DFT results

## Er3Fe4Ge4 in Immm, neutral Fe vacancy
DFT (r2SCAN) results
remark: 4f moments left out
change in total cell magnetization due to one vacancy: 2.75 Bohr magnetons

## Li2Mn3O7 in P-1
DFT (r2SCAN) results
net spin moment: 0.0 μB/atom

## MgZr6Sn in No. 187
DFT (r2SCAN) results
modulus of rigidity: 47 GPa
E: 121 GPa

## RuNb15N16 in No. 42
DFT (r2SCAN) results
volume per atom: 11 Å³/atom

## HfRhGa2 in No. 107
DFT (r2SCAN) results
density: 10.79 g cm⁻³
E_hull (compound itself excluded from the hull): -48 meV per atom
E_coh: 5.13 eV atom⁻¹
electronic density of states at the Fermi level N(E_F): 0.32 per eV per atom

## Bi5CuS8 in No. 12
r2SCAN+rVV10 results
B_0: 50 GPa

## (104)-oriented Ti5Cu3 surface in No. 123
DFT (r2SCAN) results
workfunction: 4.2 eV

## (-121)-oriented CuNi3O6 surface in No. 2
DFT (r2SCAN) results
surface energy: 1.0 J/m^2

## Nb3As in No. 86
DFT (r2SCAN) results
elongation of the equilibrium crystal shape: 1.19
equilibrium morphology flatness: 1
Wulff area ratio A_{hkl}/A_total for the dominant form: 44 %
⟨γ⟩_Wulff: 1.939 J/m^2
5 nm particle formation energy: -0.239 eV atom⁻¹
Wulff shape sphericity Ψ: 0.94

## NaTbSi2O6 in No. 2
hybrid DFT (HSE06) results
remark: 4f levels left out
theoretical lowest direct bandgap: 6.11 eV

## (01-12)-oriented Li3Sc5Te8 surface in No. 166
r2SCAN+rVV10 results
surface energy: 0.5 J/m^2

## TmZr2Pd9 in P4/mmm
DFT (r2SCAN) results
B_0: 172 GPa

## NaPrF4 in P1
r2SCAN+rVV10 results
density: 5.01 g cm⁻³
E_hull (compound itself excluded from the hull): -4 meV per atom

## Pd2SbPo in No. 187
r2SCAN+rVV10 results
net spin moment: 0.0 μB/atom

## ZnAl10O16 in No. 160
G0W0@r2SCAN results
theoretical fundamental band gap from G₀W₀: 7.96 eV

## Tm2(SO4)3 in No. 60
hybrid DFT (HSE06) results
remark: 4f levels left out
theoretical lowest direct bandgap: 7.83 eV

## Zr3Ni3Sb4 in I-43d
DFT (r2SCAN) results
B_0: 128 GPa

## (211)-oriented CuInSnS4 thiospinel surface in No. 74
DFT (r2SCAN) results
surface energy: 0.5 J/m^2

## Li6Pt2N3 in No. 38
DFT (r2SCAN) results
E_f: -0.4 eV atom⁻¹

## Ta24W7Co in No. 69
DFT (r2SCAN) results
modulus of rigidity: 73 GPa
E: 198 GPa

## tetragonal double perovskite Sr2GaSbO6
an optimally tuned hybrid with spin-orbit coupling results
theoretical band gap E_g: 4.2 eV
lab value: band gap 3.83 eV (B-site ordered tetragonal double perovskite, powder, 300 K, diffuse reflectance)

## 2H-SiC in P63mc
DFT (r2SCAN) results
theoretical lowest direct bandgap: 4.47 eV
lab value: SiC (cubic, F-43m): smallest direct gap 6.0 eV (300 K)

## Mn3Ge5Br16 in No. 8
hybrid DFT (HSE06) results
theoretical lowest direct bandgap: 3.75 eV
theoretical fundamental gap including spin–orbit effects: 3.58 eV

## Sr3Ga2P4 in No. 15
DFT (r2SCAN) results
volume per atom: 25 Å³/atom